Calculated properties

Calculations on GaMn2Si (#123) (cell parameters taken from Mn2AlSi) with LDA+SOC yield a net moment of 0.58 μB/atom.

Calculations on Sn2Si2CGe3 (#38) (at p = 4 GPa) with PBEsol yield a volume of 20.3 Å³/atom.

Calculations on ScPt3Al2 (P4/mmm) with HSE06 yield a calculated band gap of 0.00 eV.

With SevenNet-0 (machine-learned potential), we obtain for Hf4PtCu (P4/mmm) a lowest optical phonon at the zone centre (negative if imaginary) of 49.80 cm⁻¹.

Calculations on Ta4W3Nb2 (#164) with SevenNet-0 (machine-learned potential) yield a lowest optical phonon at the zone centre (negative if imaginary) of 53.45 cm⁻¹.

Calculations on Sc4O2SbTe (#187) with PBEsol yield a volume of 16.4 Å³/atom.

Calculations on AlRu (#166) with r2SCAN yield a calculated band gap of 0.00 eV. When AlRu (Pm-3m) is measured, the band gap is 0 eV (metallic, no gap).

With PET-OMat-S (machine-learned potential), we obtain for Mn6InGaC2 (Fm-3m) (-2% uniaxial strain along [001]) (remark: without LO-TO splitting) a top optical phonon of 716 cm-1.